First-principles data

A (1 0 0)-oriented surface of α-potassium hydrogen fluoride (I4/mcm, No. 140) (10.9 Å thick) was studied in DFT-LDA, where its calculated band-gap energy equals 7.1 eV.
ScGaO$_{3}$ (R32, No. 155) was studied in GGA-PBE, where its calculated band-gap energy equals 3.9 eV.
Experimentally, KYS2 (R-3m) has a band gap of 4.01 eV (doped, band edge in photoluminescence excitation). A (11-20)-oriented surface of KYS$_{2}$ (R-3m, No. 166) (4.1 Å thick) was studied in SCAN, where its calculated band-gap energy equals 3.5 eV.
A (0 1 0)-oriented surface of HfWO$_{4}$ (Cmmm, No. 65) (14.0 Å thick) was studied in DFT-LDA, where its calculated band-gap energy equals 0.0 eV.